Computed values

chalcopyrite MgGeAs2, nickel on the germanium site; r²SCAN, against HSE06's band edges; defect's donor level, below the conduction-band bottom: 1.34 eV; defect's acceptor level, above the valence-band top: 0.41 eV; defect's deepest level, from the nearer band edge: 0.41 eV
InGa2N3 in Cmc2_1, orthorhombic, neutral nitrogen vacancy, nitrogen chemical potential at its upper limit; r2SCAN meta-GGA; defect formation energy: 2.32 eV
CaMg2F6 in C2/m, monoclinic; r²SCAN+U, scaled to measurement; energy of Mn²⁺'s emission from r2SCAN+U: 2.02 eV
pyrochlore La2Hf2O7 in Fd-3m, (211) surface; band alignment in G0W0 (on r²SCAN's bands); ionisation energy by G0W0 at the most stable face: 6.85 eV; electron affinity by G0W0: 0.37 eV
hexagonal CdTe in P6_3mc, hexagonal, bromine at an interstitial site; the study of a defect (r²SCAN, against HSE06's band edges); defect's formation energy in mid-gap, under the growth that favours it: 1.85 eV; interstitial's formation energy in mid-gap, from its element: 0.77 eV
wurtzite-stannite Cu2MgSiS4; HSEsol; volume: 18.4 Å³/atom; vs measured: volume = 18.83 Å³/atom (293 K, diffraction)
Cu2BeGeS4 in I-42m, tetragonal; DD-r²SCANH with spin-orbit coupling; excess of the least direct gap over the band gap by DD-r2SCANH: 0.09 eV
ScRu2 in P63/mmc; r2SCAN meta-GGA; elongation of the equilibrium shape: 1; flatness of the equilibrium shape: 1.03; share of the equilibrium shape on its main form of face: 26 %; mean surface energy of the equilibrium shape: 2.328 J/m²; formation energy of a 5 nm particle: -0.118 eV per atom; sphericity of the equilibrium shape: 0.98
Ti3AgN in Pm-3m, cubic, neutral nitrogen vacancy; r2SCAN meta-GGA; change of the net moment by a vacancy: 0.01 μB
α-Fe2O3 in R-3c, (01-12) surface; r²SCAN+U; adsorption energy of NH3 on a metal or metalloid ion: -1.22 eV
Tb4Pt3Zn in Pmm2, orthorhombic; r2SCAN meta-GGA; shear modulus: 30 GPa; Young's modulus: 81 GPa
RbNbN2 in Pbca; HSE06 hybrid DFT; computed least direct gap: 3.01 eV; computed band gap with spin-orbit coupling: 2.97 eV
Sc6IrO12 in R-3, interstitial Mg; r2SCAN meta-GGA; binding energy of one added Mg atom: 3.45 eV; voltage for one added Mg atom: 1.73 V; volume that one added Mg atom takes up: 7.2 Å³; change of the cell's net moment with one Mg atom added: 0.00 μB
SrCaMgP2 in Cmc2_1, orthorhombic; r2SCAN meta-GGA; bulk modulus: 49 GPa
Zn2SiTe4 in I-4; r2SCAN meta-GGA; volume: 29.7 Å³/atom
RuPt15Si8 in F-43m, cubic; DFT (PBEsol); energy of formation: -0.75 eV/atom
Y4BBr5 in C2/m, monoclinic; r2SCAN meta-GGA; density: 4.63 g/cm³; energy above competing phases: 1 meV/atom; cohesive energy: 4.58 eV/atom; states at Fermi level: 0.39 per eV per atom
Ba2MoO5 in Pnma, (001) surface; r²SCAN+rVV10 (remark: about 0.9 eV more on a face of like energy); semilocal electron affinity: 1.45 eV; semilocal ionisation energy: 3.94 eV
Cu2HgSiSeS3 in Cm; r2SCAN meta-GGA; density: 5.51 g/cm³; energy above competing phases: 30 meV/atom; cohesive energy: 3.49 eV/atom
Sr2ZnN2 in I4/mmm, tetragonal; r2SCAN meta-GGA; bulk modulus: 73 GPa
LaZn11 in I41/amd, (210) surface; r2SCAN meta-GGA; work function: 4.06 eV
α-CoV2O6; r²SCAN+U; energy of a vacancy of O in a face: 1.98 eV
HgSnS in P2_1/m, monoclinic; HSE06 hybrid DFT; computed band gap: 0.00 eV
BiB3O6 in C2; r²SCAN+rVV10; energy of formation: -2.33 eV/atom